First-principles data

## ordered Hg<sub>0.5</sub>Zn<sub>0.5</sub>Se<sub>0.5</sub>Te<sub>0.5</sub> (R3m, #160), (11-20) surface, 8.6 Å thick layer
DFT (PBEsol) results
ionization energy: 5.30 eV

## Ge<sub>3</sub>N<sub>4</sub> (I-43d, #220), bismuth substituting for germanium, 1/12 substitution
DFT (PBEsol) results
remark: doubtful: the moment doesn't fit the electron count, so bands are partly filled on this k-mesh
total spin moment m<sub>s</sub> of the cell: 0.778 μB
largest atomic spin magnetic moment: 0.101 μB

## HfNb<sub>2</sub>VC<sub>4</sub> (R3m, #160), (11-20) surface, 4.7 Å thick layer
r2SCAN meta-GGA results
work function Φ: 3.86 eV

## Cd<sub>2</sub>SnO<sub>4</sub>, film with its surfaces parallel to the (010) planes, approximately 10 Å thick, with Zn on the outermost Cd sites
HSE06@PBE results
ionization energy: 8.03 eV

## TiNiGe<sub>2</sub> (Pmn2<sub>1</sub>, #31)
DFT (PBEsol) results
volume per atom: 14.3 Å³ per atom

## Fe (Fm-3m, #225)
EAM (force field) results
volume per atom: 12.2 Å³ per atom
experiment: Fe (Im-3m): volume = 11.64 Å³/atom (10 K, diffraction)

## Cu (Fm-3m, #225), neutral carbon interstitial, 27-atom simulation cell
DFT-LDA results
N(E) within ~0.4 eV of E<sub>F</sub>: 0.317 states/eV per atom

## cubic SrF<sub>2</sub> (Fm-3m, #225), neutral vacant strontium site, 24-atom simulation cell
r2SCAN meta-GGA results
total spin moment m<sub>s</sub> of the cell: 2 μB
largest atomic spin magnetic moment: 0.186 μB

## LiMg<sub>2</sub> (P6<sub>3</sub>/mmc, #194), (0001) surface, 22.7 Å thick layer
DFT (PBE) results
surface energy σ: 0.69 J/m2

## beta-Y<sub>2</sub>Si<sub>2</sub>O<sub>7</sub> (C2/m, #12)
DFT (PBE) results
lattice parameter a: 6.917 Å
b lattice parameter: 9.065 Å
c-axis lattice parameter: 4.780 Å
experiment: a = 6.875, b = 8.97, c = 4.721 Å (powder diffraction, on the paper's own axes)

## ordered In<sub>0.5</sub>Ga<sub>0.5</sub>Se (C2/m, #12), nanosheet, 4 layers thick
HSE06@PBE results
ionization energy: 5.68 eV

## ordered Hf<sub>0.25</sub>Zr<sub>0.25</sub>Ti<sub>0.5</sub>O<sub>2</sub> (P-4m2, #115)
PET-MAD-S 1.6 (machine-learned potential) results
remark: doubtful: the cell and its end members may not have kept one structure
enthalpy of mixing ΔH<sub>mix</sub> from the P-4m2 end members HfZr<sub>3</sub>O<sub>8</sub> and HfTi<sub>3</sub>O<sub>8</sub>: 31.93 meV atom⁻¹

## GeSiO4 (C2221), Fe substituting for Si, 1 in 4
DFT (PBEsol) results
total spin moment m<sub>s</sub> of the cell: 3.999 μB
largest atomic spin magnetic moment: 3.028 μB

## Al2PAs (P-4m2), neutral As vacancy (site 2 of 2), 24-atom cell
DFT-LDA results
remark: doubtful
total spin moment m<sub>s</sub> of the cell: 0.331 μB
largest atomic spin magnetic moment: 0.029 μB

## In3PAs2 (P3m1), (11-20) surface, 8.5 Å film
DFT (PBE) results
ionization energy: 4.99 eV

## HfSn<sub>3</sub>O<sub>8</sub> (Cmmm, #65)
DFT (PBE) results
lattice parameter a: 6.823 Å
b lattice parameter: 6.846 Å
c-axis lattice parameter: 6.478 Å

## Fe<sub>2</sub>Co<sub>2</sub>PtNi (Amm2, #38), (010) surface, 7.3 Å thick layer
DFT (PBEsol) results
work function Φ: 4.84 eV

## HfTa<sub>2</sub>WO<sub>8</sub> (P-1, #2)
DFT (PBEsol) results
mean interatomic distance between tantalum and its 6 nearest neighbouring atoms: 2.033 Å

## InGaSeTe (R3m), Sb substituting for Te, 1 in 7
PBE+D3 results
remark: doubtful: it includes the strain energy of another functional's geometry
substitution energy E<sub>sub</sub>: 1.02 eV

## H<sub>4</sub>FeMnO<sub>4</sub> (P2/m, #10), gallium substituting for manganese, 1/4 substitution
r2SCAN+rVV10 results
remark: not the ground state; doubtful: it includes the strain energy of another functional's geometry
substitution energy E<sub>sub</sub>: 1.80 eV

## Pb<sub>3</sub>S<sub>2</sub>Se (P-3m1, #164)
DFT (PBEsol) results
elastic constant C<sub>33</sub>: 82.73 GPa
elastic constant C<sub>44</sub>: 49.74 GPa
Poisson's ratio (Voigt–Reuss–Hill average): 0.267

## ordered Cd<sub>0.8</sub>Hg<sub>0.2</sub>Te (I-4, #82)
PET-MAD-S 1.6 (machine-learned potential) results
elastic constant C<sub>44</sub>: 14.69 GPa

## ordered In<sub>2</sub>S<sub>2</sub>Te<sub>0.5</sub>Se<sub>0.5</sub> (P1, #1)
rev-vdW-DF2 results
remark: doubtful: the gap is so narrow that the bands may be crossed or inverted
calculated E<sub>gap</sub>: 0.04 eV

## alpha-quartz BeF2 (P3121), (0001) surface, 10.6 Å film
SevenNet-l3i5+D3(BJ) (machine-learned potential) results
surface energy σ: 0.94 J/m2